DFT-HSE06 run on TaLa3O7 [No. 20] finished: volume = 15.2 Å³ per atom
r2SCAN+SOC run on GeO2 [No. 61] finished: volume = 9.7 Å³ per atom; vs measured: GeO2 (P42/mnm): volume = 9.26 Å³/atom (diffraction)
DFT (LDA) run on Cr2NbC2 [No. 166] finished: volume = 10.1 Å³ per atom
r2SCAN+rVV10 run on TiHfSe2Te2 [No. 6], +1% biaxial strain in the (100) plane finished: volume = 26.8 Å³ per atom
DFT-PBEsol run on Al2Ga2Ca2Se7S [No. 6] finished: volume = 25.3 Å³ per atom
DFT-PBEsol run on RuTa5 [No. 123] finished: volume = 16.8 Å³ per atom
DFT-r2SCAN run on Rb2AgRhH6 [P-3m1] finished: volume = 16.4 Å³ per atom
r2SCAN+D3(BJ)-ATM run on Hg3STe2 [No. 9] finished: volume = 31.6 Å³ per atom
rVV10 run on TlCaSeCl [No. 160] finished: volume = 29.9 Å³ per atom
DFT-PBEsol run on GaAlCr6N2 [No. 225] finished: volume = 10.8 Å³ per atom
PBEsol+U+D3(BJ) run on Sr2BiSbO6 [R-3] finished: volume = 14.4 Å³ per atom
DFT-PBEsol run on Cu2ScLaO2Te2 [No. 99] finished: volume = 18.1 Å³ per atom
DFT-r2SCAN run on MgBa2O3 [No. 71] (remark: doubtful: two programs disagree under PBEsol) finished: volume = 17.0 Å³ per atom
r2SCAN+SOC run on Cd5Au [No. 189] finished: volume = 20.0 Å³ per atom
DFT-PBEsol run on SnSrRb2Te4 [No. 121] finished: volume = 37.4 Å³ per atom
PET-OMat-S (machine-learned potential) run on NiCrSe2 [No. 162] (remark: not the ground state) finished: volume = 16.9 Å³ per atom
DFT (LDA) run on PtSnSSe3 [No. 156] (remark: doubtful: it relaxed to a cell whose proportions differ from the given one's by over 8%) finished: volume = 21.4 Å³ per atom
SCAN+rVV10 run on Au3O2 [No. 166] finished: volume = 15.8 Å³ per atom
DFT-HSE06 run on Au2Ag6TeSe3 [No. 146] finished: volume = 23.4 Å³ per atom
optB88-vdW run on In2IrLa [No. 63] finished: volume = 23.7 Å³ per atom
DFT-PBEsol run on AgInCu [No. 11] finished: volume = 16.5 Å³ per atom
DFT-PBEsol run on PbGe8Si3 [No. 156] finished: volume = 23.3 Å³ per atom
DFT-HSE06 run on SnBePAs [No. 24] finished: volume = 20.9 Å³ per atom
DFT-PBEsol run on Zn3CdSe4 [No. 6] finished: volume = 23.7 Å³ per atom
SCAN+rVV10 run on V3MoSe2Te6 [P3m1] finished: volume = 24.2 Å³ per atom
OFR2 run on B2 RuV finished: volume = 13.2 Å³ per atom; vs measured: volume = 13.37 Å³/atom (diffraction)
PET-OMAD-S (machine-learned potential) run on Ti5Ge [Cmmm] finished: volume = 15.9 Å³ per atom
rev-vdW-DF2 run on TeSe2 [No. 5] finished: volume = 27.6 Å³ per atom
DFT-HSE06 run on CuPdCa [No. 74] finished: volume = 18.3 Å³ per atom
rVV10 run on 1T-PdSe2 [P-3m1] finished: volume = 21.0 Å³ per atom; vs measured: PdSe2 (Pbca): volume = 21.20 Å³/atom (diffraction)
DFT-HSE06 run on Al3Cu3NbTa [No. 99], +3% biaxial strain in the (001) plane finished: volume = 15.2 Å³ per atom
SevenNet-0 (machine-learned potential) run on Si7C [No. 25] finished: volume = 17.3 Å³ per atom